DFT results

formula & symmetry & system & functional & remark & result & measured \\
\hline
HCuOF & P21/c & - & r²SCAN & - & max. atomic spin moment ms 0.719 Bohr magnetons & - \\
CsRbAu2O2 & Immm & - & r2SCAN+D3(BJ)-ATM & - & direction-averaged optical dielectric constant 3.771; mean long-wavelength refractive index 1.942 & - \\
Hf3Ba2O8 & C2/m & - & r²SCAN & - & formation energy from the elements -3.69 eV/atom & - \\
TiVAs & P4/nmm & (100) surface, 7.1 Å film & r²SCAN & - & average nearest-neighbour interatomic distance 2.518 Å; film thickness (nucleus to nucleus) 5.660 Å; shortest nearest-neighbor distance 2.433 Å & - \\
RuCoPbO6 & P312 & - & PBEsol+DMFT & - & max. long-lived d moment (PM state) 1.156 Bohr magnetons; largest instantaneous d-shell moment m_inst 1.979 Bohr magnetons & - \\
LiNbO3-type TiMgO3 & R3c & Sc_Ti, 1 in 8 & TASK & - & net spin magnetisation per cell 1 Bohr magnetons; max. atomic spin moment ms 0.126 Bohr magnetons & - \\
CrFeNi14 & P4/mmm & Pd substituting for Ni (site 1 of 5), 1 in 28 & r2SCAN+rVV10 & - & mean density of states in a window of roughly ±0.4 eV centred on EF 1.074 states/eV per atom; spin polarization P close to the Fermi level -43.08 %; net spin magnetisation per cell 30.67 Bohr magnetons; max. atomic spin moment ms 3.190 Bohr magnetons & - \\
CsClF6 & R-3 & - & DFT-LDA & - & V/N 15.1 Å³/atom & - \\
2H-AlAgO2 & - & Ge_Ag, 1 in 8 & vdW-DF3-opt2 & doubtful & computed widest DOS gap near the Fermi level EF 0.475 eV & undoped AlAgO2 (β, cristobalite type): band gap = 2.95 eV \\
CuBaGe3 & I4mm & - & r²SCAN & - & computed electronic band gap 0.00 eV & - \\
rock-salt MgSe & Fm-3m & V substituting for Mg, 1 in 16 & PBEsol+DMFT & - & max. long-lived d moment (PM state) 2.991 Bohr magnetons; largest instantaneous d-shell moment m_inst 3.090 Bohr magnetons & - \\
W3TaS7Te & P3m1 & Se_S (site 3 of 7), 1 in 28 & r²SCAN & - & mean density of states in a window of roughly ±0.4 eV centred on EF 0.204 states/eV per atom & - \\
B3N2As & I-4m2 & (100) surface plane, 4.2 Å film & PET-MAD-S 1.6+D3(BJ) (machine-learned potential) & - & surface energy 1.23 J m-2 & - \\
VIr3 & P63/mmc & (0001) surface, 8.6 Å film & HSE12s & - & computed electronic band gap 0.00 eV & - \\
NiWO4 & P2/c & - & GGA-PBEsol & not the ground state & V/N 10.4 Å³/atom & volume = 10.65 Å³/atom (diffraction) \\
Al3Ga4N7 & Cm & Al_Ga× (site 4 of 4), 28-atom cell, from the pure elements & HSE & doubtful: it includes the strain energy of another functional's geometry & ΔEf -1.87 eV & - \\